Compound; Space group; Case; observed; Functional; Remark; Calculated smallest direct gap [eV]
potassium red bronze (KMo3O9); -; on the r2SCAN structure; -; HSE06 with spin-orbit coupling; -; 1.06
Sr(N3)2; Fddd; -; -; revPBE+D3; -; 3.77
monoclinic K3YF6; -; -; -; PBE+D3; -; 6.72
cubic CdS; No. 216; -; band gap 2.4 eV (zincblende, 300 K, direct); B3LYP; -; 2.20
defect chalcopyrite ZnGa2Se4; -; -; band gap 2.47 eV (powder, 295 K, diffuse reflectance); optB88-vdW; -; 1.27
Zn2MoO4(TeO3); No. 4; on the r2SCAN structure; -; an optimally tuned hybrid with spin-orbit coupling; -; 5.61
orthorhombic LiInS2; -; on the r2SCAN structure; band gap 3.57 eV (orthorhombic); G₀W₀@HSE06; -; 4.11
SrHI3O9; No. 14; on the r2SCAN structure; -; PBE0; -; 5.32
Mn2ZnAs2; No. 164; -; -; B3LYP; -; 1.57
ZnS2; Pa-3; -; -; DFT-PBEsol; -; 1.50
ferroelectric LiTaO3; No. 161; -; smallest direct gap 4.9 eV (298 K); DFT-r2SCAN; -; 4.33
NbS2Cl2; No. 12; -; -; DFT-HSE06; it relaxed far from the starting structure; 2.67
Be2(BO3)(OH); Pbca; -; -; HSEsol; -; 7.72
Tl2S; No. 146; on the r2SCAN+rVV10 structure; band gap 1.12 eV (anti-CdI2-type superstructure, optical absorption); evGW0; -; 1.73
K2Mg(CO3)2; No. 166; -; -; rVV10; -; 4.00
magnesite (MgCO3); No. 167; -; -; HSE06+D3; -; 7.78
ErBiW2O9; No. 62; on the r2SCAN structure; -; an optimally tuned hybrid; 4f levels left out; 4.90
palmierite-type Ba3V2O8; -; on the r2SCAN structure; band gap 3.8 eV (powder, diffuse reflectance); DFT-HSE06; -; 5.55
chalcopyrite AgFeSe2; -; on the r2SCAN structure; -; LC-ωPBE; -; 6.30
Li2SiO3; No. 36; on the r2SCAN structure; -; G₀W₀@PBE; -; 8.99
CsBa2SnS4Cl; No. 14; -; -; PBE+D3; -; 2.59
alpha-SnS; Pnma; -; smallest direct gap 1.3 eV (orthorhombic, approximate); HSE06+D3; -; 1.20
K2PdSe10; No. 55; on the r2SCAN+rVV10 structure; -; B3LYP; it relaxed far from the starting structure; 1.99
zinc-blende MgS; -; on the r2SCAN structure; -; G₀W₀@r2SCAN; -; 5.58